Calculated properties

HSE06 gives Sr2CaSe3 (space group #164) a calculated lowest direct band-gap energy E_dir of 3.821 eV.

r2SCAN predicts that Fr2MgH4 (space group #139) has a calculated lowest direct band-gap energy E_dir of 3.457 eV.

SG4 gives Rb3CuI2 (space group Immm) (+0.5% biaxial strain in the (001) plane) a calculated lowest direct band-gap energy E_dir of 2.353 eV.

PBEsol predicts that Mg2Si (space group #225) (uniaxial strain ε = -1.2% along [001]) (remark: doubtful: the gap is so narrow that the bands may be crossed or inverted) has a calculated lowest direct band-gap energy E_dir of 1.890 eV. Measurements on unstrained Mg2Si (Fm-3m) find a smallest direct gap of 2.17 eV (roughly, at 77 K, by reflectivity).

mTASK predicts that chalcopyrite MgSiP2 (space group I-42d) has a calculated lowest direct band-gap energy E_dir of 2.491 eV. Experiment gives it a band gap of 2.03 eV (chalcopyrite, 298 K, pseudodirect, E perpendicular to c, photoconductivity).

DD-r2SCANH+SOC predicts that SrIn2I4 (space group #12) (under 1 GPa pressure) has a calculated lowest direct band-gap energy E_dir of 3.507 eV.

HSE06 gives Sr2CdAsSb (space group #36) a calculated lowest direct band-gap energy E_dir of 0.958 eV.

r2SCAN+D3(BJ) predicts that LaYTa2O8 (space group #3) has a calculated lowest direct band-gap energy E_dir of 4.732 eV.